2H-niobium disulphide, atomically thin sheet, 1L by PBE+D2 → electron work function 6.05 eV
4Ha-niobium(IV) selenide by optB88-vdW → calculated band-gap energy 0.00 eV [experimental value: band gap = 0 eV (a metal, no gap)]